RbVBr3 (P63/mmc): theory against experiment

Lattice constant a
- calculated, DFT (r2SCAN): 7.454 Å
- calculated, DFT (PBE): 7.551 Å
- experiment: 7.408 Å (diffraction)

Volume
- calculated, MACE-MPA-0 (machine-learned potential): 32.78 Å³/atom
- calculated, DFT (PBEsol): 29.44 Å³/atom
- calculated, PET-OMat-S (machine-learned potential): 32.46 Å³/atom
- calculated, DFT (r2SCAN): 31.04 Å³/atom
- calculated, r2SCAN+U: 30.86 Å³/atom
- calculated, SevenNet-0 (machine-learned potential): 32.23 Å³/atom
- calculated, DFT (PBE): 31.36 Å³/atom
- calculated, r2SCAN+rVV10: 29.17 Å³/atom
- calculated, r2SCAN+U+rVV10: 29.58 Å³/atom
- experiment: 29.85 Å³/atom (diffraction)

Lattice constant c
- calculated, DFT (r2SCAN): 6.451 Å
- calculated, DFT (PBE): 6.534 Å
- experiment: 6.28 Å (diffraction)